Simulation summary

Q: What does DFT-PBEsol give for In2Al2As3Sb [R3m]?
A: The cell volume per atom is 26.9 Å³ per atom.

Task: estimate the DFT (LDA) result for NaAgS [F-43m].
Answer: cell volume per atom 18.9 Å³ per atom

Task: estimate the PET-OMat-S (machine-learned potential) result for YCrF6 [R-3].
Answer: cell volume per atom 17.5 Å³ per atom

Task: estimate the DFT-HSE06 result for TiMo2SiC2 [P63/mmc].
Answer: cell volume per atom 11.5 Å³ per atom

Q: What does DFT-PBEsol give for ε-dititanium nitride [P42/mnm]?
A: The cell volume per atom is 12.0 Å³ per atom.
When it is measured, the volume is 12.37 Å³/atom (diffraction).

Q: What does DFT-r2SCAN give for TiSi2C3 [P63mc]?
A: The cell volume per atom is 11.2 Å³ per atom.

Task: estimate the MACE-MPA-0 (machine-learned potential) result for InGaB3As5 [Cm].
Answer: cell volume per atom 18.2 Å³ per atom

Task: estimate the SevenNet-l3i5 (machine-learned potential) result for CdSc2Se4 [P-42m].
Answer: cell volume per atom 30.9 Å³ per atom

Task: estimate the DFT-r2SCAN result for Ba3SrPd4Ag2 [C2].
Answer: cell volume per atom 26.2 Å³ per atom

Task: estimate the DFT-PBEsol result for BaGa2Si2 [P-3m1].
Answer: cell volume per atom 23.2 Å³ per atom

Q: What does r²SCAN+D3(BJ) give for CdI2-type hafnium diselenide (uniaxial strain ε = -0.5% along [0001])?
A: The cell volume per atom is 25.0 Å³ per atom.

Task: estimate the DFT-r2SCAN result for Cs2LuAgBr6 [Fm-3m].
Answer: cell volume per atom 34.9 Å³ per atom

Q: What does PBEsol+D3 give for MgO2 (magnesium peroxide) [Cmcm]?
A: The cell volume per atom is 10.2 Å³ per atom.

Task: estimate the DFT-PBEsol result for CdZn5SSe5 [Cm].
Answer: cell volume per atom 22.7 Å³ per atom

Q: What does HISS give for GaAlAsSb [P3m1]?
A: The cell volume per atom is 25.5 Å³ per atom.

Task: estimate the DFT-r2SCAN result for Ga4InAl2N7 [R3m].
Answer: cell volume per atom 9.5 Å³ per atom